compound  symmetry  case  measured  method  remark  result
ordered Mg₀.₂₅Cd₀.₇₅Te  P3m1, No. 156  -  -  WC  -  calculated direct band gap 0.857 eV
B2 MnPd  Pm-3m  +2% biaxial strain in the (110) plane  -  r²SCAN  not the ground state; doubtful  mean Fermi speed 5.609 10⁵ m/s; ΔE vs. the undeformed cell 5.236 meV atom⁻¹
AlBGa₄N₆  R3, No. 146  pressurized to 8 GPa  -  DD-PBE0+SOC  -  calculated energy gap 4.6 eV
Co8N  Fm-3m  -  -  r²SCAN  -  cell volume per atom 10 Å³ per atom
AlMn₄Tl  Cmmm, No. 65  -  -  HSE06  -  cell volume per atom 13 Å³ per atom
Mg₂OS₃Zr  Cm, No. 8  -  -  r²SCAN  doubtful: the cell and its end members may not have kept one structure  mixing enthalpy with respect to C2/m Mg₂ZrO₄ and C2/m Mg₂ZrS₄ 72.75 meV atom⁻¹
Al₅RuTi₂  Cmmm, No. 65  -  -  PBEsol  -  minimum optical phonon frequency ω_min at the Γ point (imaginary modes negative) 114.1 cm^-1
CoScSi  P4/nmm, No. 129  lattice fixed to that of LuCoSi  -  HISS  -  electronic density of states near the Fermi level (within about 0.2 eV) 0.225 states/eV per atom
AlGaK₂Se₄  I4̄, No. 82  -  -  LAK  -  m_h* (harmonic average over directions) 0.755 m_0; mixing enthalpy with respect to I4̄2d KGaSe₂ and I4̄2d KAlSe₂ 0.279 meV atom⁻¹
NiS (nickel(II) sulfide)  R3̄m, No. 166  -  NiS (R3m): volume = 14.02 Å³/atom (diffraction)  r2SCAN+rVV10  -  cell volume per atom 16 Å³ per atom
CuMoRh  Imm2, No. 44  -  -  PBEsol  -  incompressibility 258 GPa
B2 VRu  Pm-3m  -  volume = 13.37 Å³/atom (diffraction)  revTPSS  -  cell volume per atom 13 Å³ per atom
As₂NiPdZn₂  P4̄m2, No. 115  uniaxial [100] strain of +1.5%, laterally clamped  -  r²SCAN  without LO-TO splitting  maximum zone-center phonon frequency (no LO-TO splitting) 226 cm^-1
ScAlO₃ (scandium aluminate)  R3c, No. 161  -  -  PBEsol  -  n_avg (long-wavelength limit, mean over directions) 2.060; birefringence (n_e − n_o) -0.065
Ag₂CdGeTe₄  I4̄2m, No. 121  -  -  LDA  -  elastic modulus C44 18.57 GPa; frequency of the highest optical mode at Γ in the computed cell 223.3 cm^-1; ν_VRH 0.386; isotropic aggregate V_P 3.359 km s⁻¹; transverse sound velocity v_t of the polycrystalline aggregate 1.450 km s⁻¹; elastic Debye temperature θ_D 155.4 K
As₄CdGe₂Mg  I4̄, No. 82  uniaxial [100] strain of +2%, laterally clamped  -  PET-OMat-S (machine-learned potential)  without LO-TO splitting  maximum zone-center phonon frequency (no LO-TO splitting) 270 cm^-1
HfSn3S3Se5  P3m1  -  -  MACE-MPA-0+D3(BJ) (machine-learned potential)  -  minimum optical phonon frequency ω_min at the Γ point (imaginary modes negative) 13.22 cm^-1
MgCdO2  R3m  at 4 GPa  -  PBEsol  doubtful  ε_∞ (isotropic average) 4.851; n_avg (long-wavelength limit, mean over directions) 2.203
Al₂As₂GaSb  P1, No. 1  -  -  PBEsol  -  Vickers hardness predicted by an empirical model 5.329 GPa; isotropic aggregate V_P 5.000 km s⁻¹; transverse sound velocity v_t of the polycrystalline aggregate 2.821 km s⁻¹; elastic Debye temperature θ_D 320.9 K
In4GaN3As2  R3m  -  -  PET-MAD-S 1.6 (machine-learned potential)  -  elastic modulus C44 29.93 GPa; ν_VRH 0.351; Vickers hardness predicted by an empirical model 4.418 GPa; isotropic aggregate V_P 4.520 km s⁻¹; transverse sound velocity v_t of the polycrystalline aggregate 2.165 km s⁻¹; elastic Debye temperature θ_D 270.8 K
CdIn2GeN4  I-42m  -  -  PET-OMat-S (machine-learned potential)  -  elastic modulus C44 81.16 GPa; ν_VRH 0.315; isotropic aggregate V_P 5.513 km s⁻¹; transverse sound velocity v_t of the polycrystalline aggregate 2.864 km s⁻¹; elastic Debye temperature θ_D 388.6 K
Na2PbZnF6  Fm-3m  -  -  r²SCAN  -  m_h* (harmonic average over directions) 0.853 m_0
AlAs₂In₅P₄  P3m1, No. 156  ε_biax = +2.4% in the (0001) plane  -  GFN1-xTB (tight binding)  -  ΔE vs. the undeformed cell 10.43 meV atom⁻¹; average of the two in-plane principal stresses (tension taken as positive) 2.623 GPa
CoRhSi₄  I422, No. 97  -  -  AM05  -  cell volume per atom 13 Å³ per atom